Computed values

Within r2SCAN+rVV10, Ba$_{2}$GaGeAs [P2$_{1}$/m, monoclinic] is found to have a volume of 33 Å³ per atom.

PdSn$_{3}$ intermetallic [Cmcm, orthorhombic] was studied in r²SCAN, where its states at the Fermi level equals 0.43 per eV per atom.

Within r²SCAN, La$_{2}$RuGa$_{6}$ intermetallic [Fm$\bar{3}$m, cubic] is found to have an interband ε2 (0.5 eV) of 48, an interband ε2 (0.75 eV) of 45, an interband ε2 (1 eV) of 21, an interband ε2 (1.25 eV) of 16, an interband ε2 (1.5 eV) of 17 and an interband ε2 (2 eV) of 22.

Within r²SCAN, CuAgAu$_{4}$ intermetallic [C2/m, monoclinic] is found to have a unscreened plasma energy of free electrons of 7.97 eV, a least unscreened plasma energy over polarisations of 7.59 eV, a plasmonic quality −ε1/ε2 at 633 nm of 2.5, a sunlight absorbed by an opaque piece of 21 %, a daylight through a 10 nm film of 51 % and a width of hyperbolic range of 0.00 eV.

CrNbSe$_{4}$S [P2$_{1}$/m, monoclinic] was studied in r2SCAN+rVV10, where its bulk modulus equals 42 GPa.

Within r²SCAN, Hf$_{2}$ZrPt$_{4}$Sb$_{4}$ (hafnium zirconium platinum antimonide) [I$\bar{4}$2m, tetragonal] is found to have an electron mass (in the ab plane) of 0.75 m_e and an electron mass (along c) of 0.97 m_e.

Within HSE, YAlSe$_{3}$ (yttrium aluminum selenide) [Pm, monoclinic] is found to have a calculated band gap of 2.5 eV.

Within r2SCAN+rVV10, Ba$_{2}$LaAl$_{2}$As$_{4}$ (barium lanthanum aluminum arsenide) [C2/m, monoclinic] is found to have a states at the Fermi level per eV per atom of its element (Ba 5d) of 0.75, a states at the Fermi level per eV per atom of its element (La 5d) of 0.93, a states at the Fermi level per eV per atom of its element (La 4f) of 0.075, a states at the Fermi level per eV per atom of its element (Al 3p) of 0.17, a states at the Fermi level per eV per atom of its element (As 4s) of 0.023 and a states at the Fermi level per eV per atom of its element (As 4p) of 0.077.

K2TlUBr8 [P2/m] was studied in r2SCAN+U, where its volume equals 39 Å³ per atom.

C$_{8}$H$_{8}$Cu$_{2}$N$_{8}$ [P2$_{1}$/c, monoclinic] was studied in r2SCAN+rVV10, where its volume equals 11 Å³ per atom. Experiment gives it a volume of 11.31 Å³/atom (203 K, diffraction).

Within r2SCAN+rVV10, BaGa2Te2S2 [Cccm] is found to have a mean Bader basin volume (Ba) of 28.6 Å³, a mean Bader basin volume (Ga) of 14.8 Å³, a mean Bader basin volume (Te) of 42.4 Å³ and a mean Bader basin volume (S) of 34.0 Å³.

Within r²SCAN, Ba$_{2}$CuAlF$_{9}$ (barium copper aluminum fluoride) [P2$_{1}$, monoclinic] is found to have an electron density of states mass of 11 m_e, an effective density of conduction states at 300 K of 9e+20 per cm³, a distance to the next conduction band of its spin of 0.00 eV, a distance to the conduction bottom of the other spin of 4.00 eV, a hole mass of 17 m_e and a hole density of states mass of 7.8 m_e.

Within r²SCAN, Ra2PuAmO6 [Fm-3m] is found to have a sizes of spin moments (with spin-orbit coupling, Pu) of 3.02 μB and a sizes of spin moments (with spin-orbit coupling, Am) of 4.75 μB.

Within r2SCAN+U shifted to the HSE06 gap, CsCdUI$_{6}$ (cesium cadmium uranium iodide) [P312, trigonal] is found to have a calculated onset above band gap of 0.11 eV, an onset of direct absorption at 10 per μm of 2.34 eV, a direct absorption at 589 nm of 0.00 per μm and an efficiency of an ideal solar cell 0.5 μm thick by direct absorption of 7.8 %.

Li3AsSe4 [Pmn21] was studied in HSE, where its calculated least direct gap equals 2.46 eV and its calculated band gap with spin-orbit coupling equals 2.34 eV.

Ca$_{6}$Pd$_{2}$Si (calcium palladium silicide) [P$\bar{6}$2m, hexagonal] was studied in r²SCAN, where its wavelength (dip in reflectance) equals 520 nm and its reflectance (dip in reflectance) equals 42 %.

Within r2SCAN+rVV10, C6H8CuN6O8 [P21/c] is found to have an electrons per atom (filled shells, N 2p) of 3.4, a band centre from the valence band top (filled shells, N 2p) of -6.22 eV, an electrons per atom (filled shells, H 1s) of 0.5 and a band centre from the valence band top (filled shells, H 1s) of -8.10 eV.

Cs$_{2}$HoYSe$_{4}$ (cesium holmium yttrium selenide) [P2/m, monoclinic] was studied in r2SCAN+rVV10, where its electron density of states mass equals 1.1 m_e, its effective density of conduction states at 300 K equals 2.9e+19 per cm³, its distance to the next conduction band equals 0.00 eV, its hole mass equals 0.74 m_e, its hole density of states mass equals 1.5 m_e and its effective density of valence states at 300 K equals 4.4e+19 per cm³.

BaEu2NiO5 [Immm] was studied in r2SCAN+U, where its elastic constant (C44) equals 43.6 GPa, its elastic constant (C55) equals 86.1 GPa and its elastic constant (C66) equals 43.7 GPa.

Within r2SCAN+rVV10, SrSb$_{2}$S$_{4}$ [Cc, monoclinic] is found to have an energy above hull of 69 meV/atom, a cohesive energy of 3.73 eV/atom, a density of 4.27 g/cm³ and a formation energy with spin-orbit coupling of -0.890 eV/atom.

Within r²SCAN, AsPO$_{5}$ [C2/c, monoclinic] is found to have an electrons per atom (filled shells, O 2p) of 4.9 and a band centre from the valence band top (filled shells, O 2p) of -2.89 eV.

Within r2SCAN+rVV10, C$_{6}$H$_{5}$NO$_{5}$S [P$\bar{1}$, triclinic] is found to have a shear modulus of 10.9 GPa, a Young's modulus of 28.2 GPa, a Poisson ratio of 0.29, a density of 1.89 g/cm³, a hydrostatic bulk modulus of 18.9 GPa and a universal anisotropy index of 4.3.

Within r²SCAN, Sc$_{5}$Ru$_{6}$Sb (scandium ruthenium antimonide) [Immm, orthorhombic] is found to have a states at Fermi level with spin-orbit coupling of 0.48 per eV per atom.

Gd$_{6}$OsO$_{12}$ (gadolinium osmium oxide) [R$\bar{3}$, rhombohedral] was studied in r2SCAN shifted to the HSE06 gap, where its calculated onset above band gap equals 0.03 eV, its onset of direct absorption at 10 per μm equals 1.63 eV, its direct absorption at 589 nm equals 0.00 per μm and its efficiency of an ideal solar cell 0.5 μm thick by direct absorption equals 21.9 %.